{"formula": "Zr₅HgSb₃", "sg": "P6₃/mcm", "xc": "r2SCAN meta-GGA", "magnetic moment per atom [μB per atom]": 0.00}
{"formula": "BiThO₃F", "sg": "P4/nmm", "xc": "r2SCAN meta-GGA", "density [g/cm^3]": 9.51, "E_compound − E_competing phases [meV/atom]": 41, "atomisation energy per atom [eV atom⁻¹]": 5.97}
{"formula": "Yb2Pt2Br", "sg": "R-3m", "xc": "r2SCAN meta-GGA", "ΔE_f [eV atom⁻¹]": -1.30}
{"formula": "EuOs4B4", "sg": "P42/n", "xc": "DFT (PBE)", "maximum magnetic moment on an individual atom [μB]": 6.50, "saturation magnetisation μ_0M_s [T]": 0.00, "modulus of the electron spin polarization P(E_F) [%]": 0.0, "lowest energy among non-FM spin configurations, referenced to FM [meV per magnetic atom]": 0.0}
{"formula": "ZnP2O6", "sg": "C2/c", "xc": "PBE0", "magnetic moment per atom [μB per atom]": 0.00}
{"formula": "CsSnF₃", "sg": "R3m", "xc": "HSE06 hybrid DFT", "calculated smallest direct gap [eV]": 4.26}
{"formula": "double perovskite LiSm₂IrO₆", "measured": "volume = 11.79 Å³/atom (diffraction)", "xc": "DFT (PBE)", "cell volume per atom [Å^3/atom]": 12.0}
{"formula": "LaPdSb", "sg": "P6₃/mmc", "xc": "r²SCAN+rVV10", "cell volume per atom [Å^3/atom]": 25.2}
{"formula": "BaCa₃Cu", "sg": "Cmcm", "xc": "r2SCAN meta-GGA", "density [g/cm^3]": 2.69, "E_compound − E_competing phases [meV/atom]": 23, "atomisation energy per atom [eV atom⁻¹]": 2.46, "DOS at the Fermi level [per eV per atom]": 0.88}
{"formula": "CuAl₂PN₄", "sg": "I-42m", "xc": "r2SCAN meta-GGA", "cell volume per atom [Å^3/atom]": 9.9}
{"formula": "LaRh₃CdS₂", "sg": "R-3m", "xc": "DFT (PBE)", "density [g/cm^3]": 7.45, "E_compound − E_competing phases [meV/atom]": 84, "atomisation energy per atom [eV atom⁻¹]": 4.85, "DOS at the Fermi level [per eV per atom]": 0.36}
{"formula": "tetragonal Cu₃AsS₄", "measured": "density = 4.478 g/cm³ (luzonite, X-ray density)", "xc": "r²SCAN+rVV10", "density [g/cm^3]": 4.57, "E_compound − E_competing phases [meV/atom]": 23, "atomisation energy per atom [eV atom⁻¹]": 3.76}
{"formula": "Mn₄As₂Se", "sg": "Cmcm", "xc": "r2SCAN meta-GGA", "maximum magnetic moment on an individual atom [μB]": 4.05, "saturation magnetisation μ_0M_s [T]": 0.00, "lowest energy among non-FM spin configurations, referenced to FM [meV per magnetic atom]": -439}
{"formula": "K₃Mn₂F₉", "sg": "R3m", "xc": "r²SCAN+U", "magnetic moment per atom [μB per atom]": 0.57}
{"formula": "CsNa₂Sb", "sg": "Fm-3m", "xc": "diffusion Monte Carlo on cohesion (with LDA's fixed nodes)", "E_coh (DMC) [eV atom⁻¹]": 1.87}
{"formula": "SrHgO₂", "sg": "R-3m", "xc": "r2SCAN meta-GGA", "magnetic moment per atom [μB per atom]": 0.00}